Crystal; Symmetry; Case; Method; Volume [Å³ per atom]; observed
Ca2GaSnN3; Cm; -; r2SCAN meta-GGA; 15.6; -
MgZnNiPtS4; Pm; -; r2SCAN+rVV10; 17.7; -
LaP₂; #14; NSP calculation; r2SCAN+rVV10; 22.7; LaP2 (Cc): volume = 22.77 Å³/atom (diffraction)
CrBa₂S₄; #62; -; r2SCAN meta-GGA; 26.7; -
Cu5(BO3)Se; R32; -; r2SCAN+rVV10; 12.3; -
VScAsSe₂; #10; -; r2SCAN+rVV10; 20.9; -
In₂Mg₂BaN₄; #88; -; r2SCAN meta-GGA; 15.3; -
Si₂Sb₂Te; #156; -; r2SCAN+rVV10; 27.8; -
Ga₂Rh₄FeMn₂Zr; #12; -; r2SCAN meta-GGA; 14.4; -
Cr₂PoTe₂; #15; -; r2SCAN meta-GGA; 26.6; -
Ga₄AgP₃Se₂; #5; -; r2SCAN+rVV10; 21.7; -
Te₂S₅; #13; -; r2SCAN+rVV10; 27.8; -
Al₃OF₇; #5; -; r2SCAN meta-GGA; 9.6; -
CuMnC₂O₆; #12; -; r2SCAN+U; 11.6; -
NiC; P-3m1; -; r2SCAN+rVV10; 9.4; -
Cr2Mn2Fe2Si5; Ibam; -; DFT (PBEsol); 11.2; -